First-principles data

| formula | symmetry | system | method | remark | result | measured |
|---|---|---|---|---|---|---|
| CoFe | P-6m2 | Mn incorporated on the Fe sublattice, substituted fraction x = 1/18 | r2SCAN+rVV10 | - | density of states within about 0.4 eV of the Fermi level 0.982 states/eV per atom; spin polarisation near the Fermi level -73.25 %; net spin moment of the cell 81.26 μB; largest spin moment on one atom 3.283 μB | - |
| Cu₂GeS₃ | Imm2 | Zn incorporated on the Ge sublattice, substituted fraction x = 1/5 | DFT-r2SCAN | - | lattice constant a 3.686 Å; lattice constant b 11.14 Å; lattice constant c 5.331 Å; mean distance from the doped site to its 4 nearest neighbours 2.329 Å; change in volume per atom -0.343 % | - |
| I₆K₂Pt | P4/mnc | - | DFT-PBEsol | - | calculated widest gap near the Fermi level 0.832 eV; calculated gap between filled and empty levels 0.832 eV | band gap 1.36 eV (powder) |
| BaO₃Pd | P6₃mc | - | SevenNet-0 (machine-learned potential) | - | lowest optical phonon at the zone centre (negative if imaginary) 57.45 cm⁻¹ | - |
| Sc3In2AlN6 | Amm2 | Pb substituting for In (site 2 of 2), 25% Pb | PBE0 | doubtful | net spin moment of the cell 0.000 μB; largest spin moment on one atom 0.000 μB | - |
| CMgN₂ | R-3m | (11-20) surface, 9.8 Å thick film | DFT-HSE06 | - | electron affinity 1.47 eV | - |
| α-Li2IrO3 | C2/m | - | SevenNet-l3i5 (machine-learned potential) | without LO-TO splitting | top optical phonon 638 cm⁻¹ | highest zone-centre phonon 640 cm⁻¹ (powder, micro-Raman) |
| Ti4Mo2Ge5 | C2/c | Al substituting for Ge (next to 2 Ge, 4 Mo and 5 Ti), 1 in 20 | SevenNet-0 (machine-learned potential) | - | substitution energy 0.31 eV | - |
| Cu₃Ga₃Rh | P6₃/m | - | PET-MAD-S 1.6 (machine-learned potential) | - | shear modulus (Hill average) 44.08 GPa; Young's modulus (Hill average) 118.2 GPa; elastic constant C11 161.8 GPa; elastic constant C12 98.15 GPa; elastic constant C13 96.16 GPa; elastic constant C33 222.3 GPa | - |
| Au₂Ba₆PtZn | R3 | neutral Zn on the Au site (next to 1 Zn), 30 atoms/cell | vdW-DF2 | - | density of states within about 0.4 eV of the Fermi level 0.861 states/eV per atom | - |
| BaSI | C2/m | (010) surface, 6.4 Å film | DFT-HSE06 | - | ionization potential 5.34 eV | - |
| ordered Ta₀.₅Nb₀.₅N | P3m1 | - | MACE-MPA-0 (machine-learned potential) | - | elastic constant C44 156.7 GPa; Poisson's ratio (Hill average) 0.281 | - |
| full-Heusler Co₂GaMn | - | Al incorporated on the Mn sublattice, substituted fraction x = 1/8 | DFT-PBEsol | - | substitution energy -0.76 eV | - |
| CrV | Imma | (110) surface, 3.5 Å thick film | DFT-PBEsol | doubtful | calculated band gap 0.00 eV | - |
| Ag₃Au₅Sn₈ | C2/m | - | DFT-r2SCAN | - | density 10.16 g/cm³; mean distance to the nearest neighbour 2.831 Å; lattice constant a 14.97 Å; lattice constant b 8.811 Å; lattice constant c 5.593 Å; β of the conventional cell 90.05 ° | - |
| Cu₂Rh₇Sr₃ | C2/m | neutral missing Cu atom, 36 atoms/cell | HSE12s | - | density of states within about 0.4 eV of the Fermi level 0.607 states/eV per atom | - |